Computed values

crystal, space group, system, theory, atomic volume [Å3/atom], experimental value
AuInMg, "F-43m, No. 216", -, LDA, 21.4, -
ordered CuS0.5Te0.5, "P-4m2, No. 115", "biaxial ε_∥ = +0.8%, (100) plane", r2SCAN-L, 21.1, -
GaLaMgPd2, "I-4m2, No. 119", -, TM, 20.1, -
rocksalt indium nitride, -, "ε_[111] = +0.5%, uniaxial", PET-OMAD-S (machine-learned potential), 12.6, unstrained InN (P63mc): volume = 15.39 Å³/atom (diffraction)
AgCdY4, "P4/mmm, No. 123", -, PBEsol, 26.7, -
ScTiAl6, P-6m2, -, HSE06, 16.4, -
Mo4TaZr, "F-43m, No. 216", -, MACE-MPA-0 (machine-learned potential), 17.6, -
Br3CaCl3SbTl, "P1, No. 1", -, r2SCAN+SOC, 34.6, -